First-principles data

Crystal; Symmetry; System; Functional; Remark; Result; experiment
MnPd5Si; P4/mmm; +3.6% biaxial strain in the (001) plane; PBEsol; -; "lattice constant a 4.032 Å; lattice constant c 6.485 Å; density 9.689 g/cm³; mean distance to the nearest neighbour 2.530 Å; shortest distance from Si to its first shell of neighbours 2.446 Å; longest distance from Si to its first shell of neighbours 2.446 Å"; -
Ir₂PtCu; #123; -; PBEsol; -; calculated band gap 0.0 eV; -
double perovskite strontium aluminum tantalate; -; [110] axis strained uniaxially by -2%; HSE06; -; calculated band gap 4.7 eV; -
Sn₂Ge₁₁Si; #160; -; GFN1-xTB (tight binding); -; density of states within about 0.4 eV of the Fermi level 0.189 states/eV per atom; -
AlSiSb; P-3m1; -; r²SCAN+rVV10; -; calculated band gap 0.0 eV; -
Y₃ScO₆; #146; uniaxial ε_[0001] = +1.6%, ε⊥ = 0; AK13; doubtful; electron effective mass 2.18 electron masses; -
Ga₄BN₄As; #160; external pressure of 1 GPa; PBEsol; -; "reflectance at 589 nm 23.35 %; refractive index at 589 nm 1.885; extinction coefficient at 589 nm 1.231; refractive index at 193 nm 1.896; extinction coefficient at 193 nm 1.185"; -
CdCoO2; P4/nmm; -; PBEsol; not the ground state; volume 11 Å³ per atom; -
VPt₃; #194; -; PBEsol; -; spin polarisation near the Fermi level 0.79 %; -
Cd₂SnGeP₄; #40; same cell size and shape as Cd₂SnGeAs₄; PBEsol; -; density of states within about 0.4 eV of the Fermi level 0.210 states/eV per atom; -
HgSe₂; #225; -; r2SCAN; -; "density of states within about 0.2 eV of the Fermi level 0.824 states/eV per atom; mean Fermi velocity 6.293 10⁵ m/s"; -
Cd₃STe₂; #44; -2% equibiaxial strain in (001); WC; -; electron effective mass 0.07 electron masses; -
W₂Ru₅; #166; -; PBEsol; -; volume 14 Å³ per atom; -
Heusler MnFe₂Si; -; -1% equibiaxial strain in (001); PBEsol+DMFT; -; "largest lasting moment of a d shell in the paramagnet 2.642 μB; largest instantaneous moment of a d shell 2.994 μB"; -
KHBr₂; #166; -; HSE06; -; "elastic constant C33 20.24 GPa; elastic constant C44 1.16 GPa; Poisson's ratio (Hill average) 0.411; longitudinal speed of sound in a polycrystal 2.299 km/s; transverse speed of sound in a polycrystal 0.894 km/s; elastic Debye temperature 90.22 K"; -
Zr₂Ti₂CN₃; #160; [0001] axis strained uniaxially by -1.2%; r2SCAN; -; "lattice constant a 3.162 Å; lattice constant c 30.40 Å; density 6.287 g/cm³; mean distance to the nearest neighbour 2.197 Å; shortest distance from Zr to its first shell of neighbours 2.248 Å; longest distance from Zr to its first shell of neighbours 2.289 Å"; -
Fe₄MnAl₂; #166; external pressure of 2 GPa; PBEsol; doubtful; density of states within about 0.2 eV of the Fermi level 1.021 states/eV per atom; -
K₃TaSeTe₃; #160; -; TASK; -; calculated band gap 2.3 eV; -
CaRuC; #129; -; PET-OMat-S (machine-learned potential); -; formation energy 0.1 eV per atom; -
calcium hydride; #225; +1% equibiaxial strain in (001); LAK; -; volume 13 Å³ per atom; unstrained CaH2 (Pnma): volume = 12.23 Å³/atom (293 K, diffraction)
Pb₄CdTe₅; #71; -; LDA; doubtful: the gap is so narrow that the bands may be crossed or inverted; calculated smallest direct gap 0.850 eV; -
C₃H₆N₈; #2; -; r²SCAN+D3(BJ)-ATM; doubtful; hole mass (harmonic mean over directions) 2.823 m_e; -
Ag₂HgSnSTe₃; #8; +1.6% equibiaxial strain in (010); PBEsol0; -; calculated smallest direct gap 0.994 eV; -
MnFe₄Co₂Ni; #139; -; PBEsol; without LO-TO splitting; highest zone-center phonon 320 cm⁻¹; -